{"formula": "monoclinic Cd5STe4", "sg": "Cm", "xc": "PBEsol", "a-axis length [Å]": 7.760, "unit-cell parameter b [Å]": 4.492, "c [Å]": 18.48, "mass density [g/cm³]": 5.751, "mean nearest-neighbour distance [Å]": 2.713, "average bond length from S to its 4 closest atoms [Å]": 2.624}
{"formula": "orthorhombic K2PtS2(010) surface", "sg": "Immm", "case": "13.7 Å thick", "xc": "LDA", "conduction band minimum below the vacuum level [eV]": 3.68}
{"formula": "rhombohedral HfO3Sn", "sg": "R-3", "case": "free-standing 2D crystal, thickness of 2 layers", "xc": "r2SCAN+rVV10", "cleavage energy [J m-2]": 0.25}
{"formula": "hexagonal FePd (iron palladium)", "sg": "P63/mmc", "xc": "LDA", "D(E) averaged from about 0.2 eV below to about 0.2 eV above E_F [states/eV per atom]": 0.795, "mean Fermi velocity ⟨v_F⟩ [10⁵ m/s]": 3.671, "degree of spin polarisation around E_F [%]": -61.14, "highest spin magnetic moment among all atomic sites [μB]": 2.757, "observed": "FePd (P4/mmm): ordered moment 3.01 μB (powder, for Fe, neutron diffraction at room temperature)"}
{"formula": "Pt3Au", "sg": "Pm-3m", "xc": "LDA", "remark": "doubtful: it includes the strain energy of another functional's geometry", "enthalpy of mixing ΔH_mix with respect to pure Fm-3m platinum and Fm-3m gold [meV/atom]": 71.27}
{"formula": "cubic GePt4Si3Ti4", "sg": "P-43m", "xc": "PBEsol", "incompressibility [GPa]": 176}
{"formula": "trigonal Al6As3N2P", "sg": "P31m", "case": "neutral N vacancy (VN), 36-atom supercell, referenced to the pure elements", "xc": "PET-OMAD-S+D3(BJ) (machine-learned potential)", "E_f [eV]": 3.58}
{"formula": "monoclinic BiLi2LuS4", "sg": "C2/m", "xc": "PET-MAD-S 1.6 (machine-learned potential)", "minimum optical phonon frequency ω_min at the Γ point (imaginary modes negative) [cm^-1]": 61.30}